Computed values

We ran DFT (PBEsol) on NiAs-type RhBi and found that its volume is 21.8 Å³ per atom. In experiments on RhBi (P63/mmc), the volume is 20.55 Å³/atom (diffraction). We ran MACE-MPA-0 (machine-learned potential) on orthorhombic TiTaSi$_2$ (Pmm2) and found that its shear modulus (Hill average) is 46.78 GPa, its Young's modulus (Hill average) is 123.6 GPa, its Poisson's ratio (Hill average) is 0.321, its longitudinal speed of sound in a polycrystal is 4.768 km/s, its transverse speed of sound in a polycrystal is 2.449 km/s and its elastic Debye temperature is 329.9 K. We ran PET-OMat-S (machine-learned potential) on Sc3InGaN5 (Cm) and found that its lowest optical phonon at the zone centre (negative if imaginary) is 99.96 cm⁻¹. We ran DFT (PBE) on trigonal calcium metaantimonate (P$\bar{3}$1m) (using the PbSb$_2$O$_6$ cell parameters) and found that its hole mass (harmonic mean over directions) is 4.056 m_e. When trigonal CdHgZn$_6$S$_8$ (P3m1) ([11$\bar{2}$0]–[1$\bar{1}$00] shear strain: +2.25%) is calculated with DFT (PBE), the mean electron effective mass is 0.17 electron masses. We ran PBE+U on orthorhombic SrMnSiO$_4$ (P2$_1$2$_1$2$_1$) and found that its largest spin moment on one atom is 4.600 μB. We ran DFT-LDA on trigonal Sn$_2$Mo$_2$S$_7$Se (P3m1) (remark: doubtful: it includes the strain energy of another functional's geometry) and found that its formation energy is -0.52 eV per atom. When CoPd (R-3m) (-1.5% uniaxial strain along [0001]) is calculated with DFT (PBEsol), the density of states within about 0.2 eV of the Fermi level is 1.081 states/eV per atom, the mean Fermi velocity is 3.553 10⁵ m/s, the spin polarisation near the Fermi level is -74.21 %, the largest spin moment on one atom is 1.901 μB, the energy relative to the unstrained cell is 3.207 meV/atom and the uniaxial stress, positive in tension is -5.222 GPa. In experiments on unstrained CoPd (phase not stated), the ordered moment is 2 μB (for Co, neutron diffraction).